At the PET-MAD-S 1.6 (machine-learned potential) level, tetragonal BaAl3Si (space group #107) shows a cell volume per atom of 22.3 Å³/atom.

According to DFT-HSE06, AlB2-type ScZn2 has a cell volume per atom of 17.6 Å³/atom.

At the HISS level, monoclinic Al3Bi2SbO6 (space group #12) shows a cell volume per atom of 13.1 Å³/atom.

According to optB88-vdW, rhombohedral ordered GaP0.5Sb0.5 (space group #160) has a cell volume per atom of 25.2 Å³/atom.

At the PET-OMAD-S (machine-learned potential) level, Ba2Sr3Pd (space group Immm) (-2.4% biaxial strain in the (001) plane) shows a cell volume per atom of 45.7 Å³/atom.

According to DFT-r2SCAN, monoclinic K2HfCl2Br4 (space group #12) has a cell volume per atom of 31.6 Å³/atom.

According to mBEEF, HfTiRu2 (space group Fm-3m) (+1.2% biaxial strain in the (001) plane) has a cell volume per atom of 15.6 Å³/atom.

According to r2SCAN+D3(BJ), trigonal Bi4Sb2Se3 (space group #164) has a cell volume per atom of 30.1 Å³/atom.

At the optB88-vdW level, orthorhombic In2AlBAs4 (space group #38) (pressurized to 1 GPa) shows a cell volume per atom of 23.3 Å³/atom.

According to HSE12s, cubic MgLaCu2 (space group #225) ((111) biaxial strain, ε = +1.2%) has a cell volume per atom of 21.3 Å³/atom.

At the PET-OMat-S (machine-learned potential) level, Sc5In (space group P-62m) shows a cell volume per atom of 23.9 Å³/atom.

According to GFN1-xTB (tight binding), trigonal Ge3Si2C (space group #156) ((11-20) biaxial strain, ε = +1.6%) has a cell volume per atom of 20.1 Å³/atom.

According to PET-MAD-S 1.6+D3(BJ) (machine-learned potential), Cd4HgSe2Te3 (space group R3m) has a cell volume per atom of 32.1 Å³/atom.

According to DFT-r2SCAN, NiPtAu2 (space group P2/m) has a cell volume per atom of 15.5 Å³/atom.

At the mBEEF level, hexagonal Li3Sr3P2Sb (space group #189) shows a cell volume per atom of 23.9 Å³/atom.

According to DFT-r2SCAN, rhombohedral ordered Cd0.5Mg0.5S (space group #160) has a cell volume per atom of 24.0 Å³/atom.

At the MACE-MPA-0+D3(BJ) (machine-learned potential) level, AlTaO4 (space group F-43m) shows a cell volume per atom of 24.0 Å³/atom. As measured, AlTaO4 (C2/m) has a volume of 11.73 Å³/atom (diffraction).

According to PET-OMAD-S (machine-learned potential), T2-MgAl2C2 has a cell volume per atom of 11.3 Å³/atom. When it is measured, the volume is 11.49 Å³/atom (298 K, diffraction).

According to DFT-HSE06, tetragonal CaPtSn (space group #129) has a cell volume per atom of 24.6 Å³/atom.

At the SevenNet-0 (machine-learned potential) level, trigonal LaAu2ZnGe2 (space group #164) (remark: doubtful: it relaxed to a cell whose proportions differ from the given one's by over 8%) shows a cell volume per atom of 20.3 Å³/atom.

At the HSEsol level, KAgCu2Br4 (space group I222) shows a cell volume per atom of 27.8 Å³/atom.

According to DFT-r2SCAN, orthorhombic LaZnGe (space group #74) has a cell volume per atom of 23.3 Å³/atom.

At the HSE06+D3 level, O1-NiO2 (space group P-3m1) shows a cell volume per atom of 10.1 Å³/atom.

According to DFT-HSE06, tetragonal TaTi2Al4 (space group #139) has a cell volume per atom of 16.1 Å³/atom.